Computed values

1. monoclinic (C$_4$H$_8$O$_2$)(Cl$_2$) in C2/m: r2SCAN magnetic moment 0.00 μB/atom
2. CuFeSe2 in P-42m: r2SCAN volume 21.5 Å³/atom [observed: CuFeSe2 (P-42c): volume = 21.12 Å³/atom (diffraction)]
3. LaOs2Si2 in I4/mmm: PBE volume 18.0 Å³/atom
4. monoclinic CsIr(PO$_4$)$_2$ in C2/m: HSE06 magnetic moment 0.00 μB/atom
5. Ca2VN3 in C2/c: r2SCAN density 3.43 g/cm³, energy above competing phases -144 meV/atom, cohesive energy 5.28 eV/atom
6. BiAu3O2Br2 in C2/m: r2SCAN+rVV10 volume 21.5 Å³/atom
7. rhombohedral LiYCdTe$_3$ in R3m: HSE06 theoretical least direct gap 2.27 eV
8. orthorhombic AlOCl in Pca2$_1$: r2SCAN+D4 exfoliation energy 9.0 meV/Å², depth of a free layer's highest filled level below the vacuum's 8.48 eV, net moment of a free layer 0 μB per nm², theoretical excess of a free layer's least direct gap over its band gap 0.00 eV, theoretical excess of a free layer's band gap over the crystal's 0.26 eV